ZnCdTe2 (space group P-4m2) | PET-OMAD-S (machine-learned potential) (remark: without LO-TO splitting) | highest-frequency Γ mode without LO–TO splitting: 174 cm^-1
W₂Al₃ (space group I4/mmm, tetragonal) | PET-MAD-S 1.6 (machine-learned potential) (remark: without LO-TO splitting) | highest-frequency Γ mode without LO–TO splitting: 348 cm^-1
LiZnN (space group F-43m) | PBEsol (remark: without LO-TO splitting) | highest-frequency Γ mode without LO–TO splitting: 483 cm^-1
t-ZrO₂, uniaxial strain ∥ [110]: +1% | PBEsol (remark: without LO-TO splitting) | highest-frequency Γ mode without LO–TO splitting: 639 cm^-1 [experiment: unstrained ZrO2 (tetragonal, P42/nmc): highest zone-centre phonon 648 cm⁻¹ (powder, Raman spectroscopy)]
SnSi₅ (space group I4̄m2, tetragonal) | PBEsol (remark: without LO-TO splitting) | highest-frequency Γ mode without LO–TO splitting: 475 cm^-1
AlB2-type YSi₂ | PET-OMAD-S (machine-learned potential) (remark: without LO-TO splitting) | highest-frequency Γ mode without LO–TO splitting: 421 cm^-1
MgNi₂Sb (space group Fm3̄m, cubic) | PBEsol (remark: without LO-TO splitting) | highest-frequency Γ mode without LO–TO splitting: 284 cm^-1
NbMo₃ (space group Cmmm, orthorhombic) | PET-OMAD-S (machine-learned potential) (remark: without LO-TO splitting) | highest-frequency Γ mode without LO–TO splitting: 251 cm^-1
hexagonal WC (space group P-6m2), +3% biaxial strain in the (0001) plane, other dimensions held | SevenNet-0 (machine-learned potential) (remark: without LO-TO splitting) | highest-frequency Γ mode without LO–TO splitting: 392 cm^-1
zhangpeishanite (BaFCl) | PBEsol (remark: without LO-TO splitting) | highest-frequency Γ mode without LO–TO splitting: 284 cm^-1
galena (PbS), 2 GPa | LDA (remark: without LO-TO splitting) | highest-frequency Γ mode without LO–TO splitting: 99 cm^-1 [experiment: PbS (Fm-3m) at ambient pressure: highest zone-centre phonon 65 cm⁻¹ (at 300 K)]
MoP (space group P6̄m2, hexagonal), 6 GPa | PBEsol (remark: without LO-TO splitting) | highest-frequency Γ mode without LO–TO splitting: 430 cm^-1 [experiment: MoP (P-6m2) at ambient pressure: highest zone-centre phonon 409 cm⁻¹ (single crystal, Raman at room temperature)]